Computed values

We ran DFT-PBEsol on MgCd2Te3 in Imm2 and found that its average volume per atom is 33.9 Å³ per atom.
When RuCoNiCu in I-4m2 is calculated with DFT-PBEsol, the average volume per atom is 11.3 Å³ per atom.
We ran SevenNet-0 (machine-learned potential) on SnSi2GeO8 in P-1 and found that its average volume per atom is 9.5 Å³ per atom.
When Ga2Al2SbAs3 in R3m is calculated with DFT-PBE, the average volume per atom is 25.1 Å³ per atom.
We ran DFT-PBE on hcp Cs and found that its average volume per atom is 117.4 Å³ per atom. As measured, Cs (Im-3m) has a volume of 111.66 Å³/atom (78 K, diffraction).
We ran PET-MAD-S 1.6+D3(BJ) (machine-learned potential) on K2AlF5 in P4/mmm and found that its average volume per atom is 15.7 Å³ per atom. In the lab, K2AlF5 (P4/mmm) shows a volume of 16.45 Å³/atom (diffraction).
We ran PET-MAD-S 1.6 (machine-learned potential) on PtInAl in F-43m and found that its average volume per atom is 19.7 Å³ per atom.
When Cd2ZnS2Se in Cm is calculated with PET-MAD-S 1.6 (machine-learned potential), the average volume per atom is 24.3 Å³ per atom.
When Al4BSb2As3 in Imm2 is calculated with SevenNet-0 (machine-learned potential), the average volume per atom is 23.3 Å³ per atom.
When PbSi5C6 in P31m is calculated with DFT-PBE, the average volume per atom is 11.6 Å³ per atom.
When In2TeSe in Cm is calculated with MACE-MPA-0+D3(BJ) (machine-learned potential), the average volume per atom is 32.5 Å³ per atom.
We ran PET-OMAD-S (machine-learned potential) on CGeSi4 in Imm2 and found that its average volume per atom is 16.6 Å³ per atom.
We ran revPBE on TiIrO3 in R3c and found that its average volume per atom is 11.1 Å³ per atom.
When ThCr2Si2-type BaRh2As2 is calculated with DFT-PBEsol, the average volume per atom is 20.7 Å³ per atom.
When Ba2SnNbO6 in P4/mmm is calculated with DFT-PBE, the average volume per atom is 14.9 Å³ per atom.
We ran MACE-MPA-0+D3(BJ) (machine-learned potential) on diaspore-type ScHO2 and found that its average volume per atom is 9.8 Å³ per atom.